DFT results

crystal & symmetry & system & method & result & experiment \\
\hline
Y$_3$SbSe$_6$ & Pm & - & r2SCAN+rVV10 & density 5.00 g/cm³; energy above competing phases 56 meV/atom; cohesive energy 4.86 eV/atom & - \\
Mg3VO4 & Cmmm & - & r2SCAN & volume 9.5 Å³/atom & - \\
Ag2TiF7 & P21 & element: Ag & PBEsol+U+V & mean U by linear response 7.24 eV; mean V to the ligands by linear response 1.18 eV; d share of the valence-band top by PBEsol+U+V 84 % & - \\
Ta$_4$AlC$_3$ (tantalum aluminum carbide) & P6$_3$/mmc & - & r2SCAN+rVV10 & volume 12.7 Å³/atom & volume = 12.64 Å³/atom (293 K, diffraction) \\
CuPt-ordered Ga2AsP & R3m & - & r2SCAN+rVV10 & net magnetic moment 0.00 μB/atom & - \\
Ca-Mg-Fe-Ni compound CaMg$_2$FeNi$_8$ & R$\bar{3}$m & double counting: fixed, kelvin: 600 & PBEsol+DMFT at 600 K with a fixed double counting & magnetic ions' share of the states at the poorer edge of the gap by DMFT, taken as 0 if there is no gap or a wide band sets it 0.0 % & - \\
Cs3AuPb4 & Pmmn & - & r2SCAN+rVV10 & shear modulus 7 GPa; Young's modulus 18 GPa & - \\
BaMn$_3$S$_4$ (barium manganese sulfide) & P2/c & - & PBE & computed least direct gap 1.04 eV & - \\